monoclinic InGaTe3 (space group Cc) was studied in r2SCAN+rVV10, where its volume equals 34 Å³ per atom.
BaV2O6 (space group C2/m) was studied in r²SCAN, where its volume equals 17 Å³ per atom.
Within r2SCAN+U+rVV10, triclinic nickel(II) hexafluoroantimonate (space group P-1) is found to have a volume of 13 Å³ per atom.
monoclinic ScSeS (space group C2/m) was studied in r²SCAN, where its volume equals 23 Å³ per atom.
monoclinic Sr2Bi2O2S3 (space group C2/m) was studied in r²SCAN, where its volume equals 23 Å³ per atom.
Within r2SCAN+U, Ti3GeO7 (space group P21/m) is found to have a volume of 12 Å³ per atom.
triclinic AgCoF6 (space group P-1) was studied in r2SCAN+U+rVV10, where its volume equals 13 Å³ per atom.
orthorhombic La3MoO7 (space group Cmcm) was studied in r2SCAN+U, where its volume equals 15 Å³ per atom.
Within r²SCAN, rhombohedral InNbF6 (space group R-3) is found to have a volume of 19 Å³ per atom.
orthorhombic AgScSnSe4 (space group Imma) was studied in r2SCAN+rVV10, where its volume equals 25 Å³ per atom.
6R-tantalum diselenide was studied in r2SCAN+rVV10, where its volume equals 22 Å³ per atom. As measured, TaSe2 (P63/mmc) has a volume of 21.75 Å³/atom (diffraction).
Within r²SCAN, filled skutterudite LaFe4As12 (space group Im-3) is found to have a volume of 17 Å³ per atom.